Simulation summary

NaO₂I (space group C2/c, #15) | HSEsol | calculated energy gap: 1.9 eV
SrMg₂Sb₂O₈ (space group R3̄, #148), under biaxial strain of +2.25% in the (0001) plane, other dimensions fixed | hybrid DFT (HSE06) | calculated energy gap: 3.6 eV
C₂H₁₀N₂Se₅ (space group P2₁2₁2, #18) | HSE06+D3(BJ) | calculated energy gap: 1.4 eV
BiO₂ (dibismuth tetroxide) (space group P4₂/mnm, #136), rutile-type starting structure | AM05 | calculated energy gap: 0.0 eV; vs measured: BiO2 (C2/c): optical gap = 2.0 eV (at an unstated temperature)
CdB₂O₄ (cadmium metaborate) (space group I4/m, #87), -3.6% uniaxial strain parallel to [001] | evGW@r²SCAN | calculated energy gap: 5.6 eV
W₃S₂Se₂Te₂ (space group P3m1, #156) | rev-vdW-DF2 (remark: doubtful: the gap is so narrow that the bands may be crossed or inverted) | calculated energy gap: 0.0 eV
Hf₂TiCrN₄ (space group Pmm2, #25), (100) in-plane biaxial strain of +1.6% | hybrid DFT (HSE06) | calculated energy gap: 0.0 eV
Li₃N (trilithium nitride) (space group Cmcm, #63) | B1WC | calculated energy gap: 2.3 eV; vs measured: Li3N (P6/mmm): band gap = 2.2 eV (300 K)